Computed values

Crystal & Space group & Case & Functional & V/N [Å³ per atom] & experiment \\
\hline
Sb2As2Se3Te3 & Pm, monoclinic & +1.2% uniaxial deformation along [100] & PBE+D3(BJ) & 27.6 & - \\
GeSi2O6 & C2, monoclinic & - & vdW-DF-cx & 12.2 & - \\
1T-NiTe2 & P-3m1, trigonal & +1% equibiaxial strain in (0001) & PBE+D3(BJ) & 21.9 & unstrained NiTe2 (P-3m1): volume 22.94 Å³/atom (diffraction) \\
LuIn3 & Pm-3m, cubic & -1.2% equibiaxial strain in (001) & DFT (PBEsol) & 22.6 & unstrained LuIn3 (Pm-3m): volume 23.59 Å³/atom (diffraction) \\
GeSi2C2 & R3m, rhombohedral & - & r²SCAN+rVV10 & 12.6 & - \\
BaSrTi2O6 & P4/mmm, tetragonal & +1% uniaxial deformation along [001] & rigid-ion Morse (force field) & 12.5 & - \\
cubic PbTiO3 & - & - & DFT (PBEsol) & 12.1 & PbTiO3 (P4mm): volume 12.67 Å³/atom (158 K, diffraction) \\
Hg3STe2 & P3m1 & - & DFT (PBEsol) & 31.5 & - \\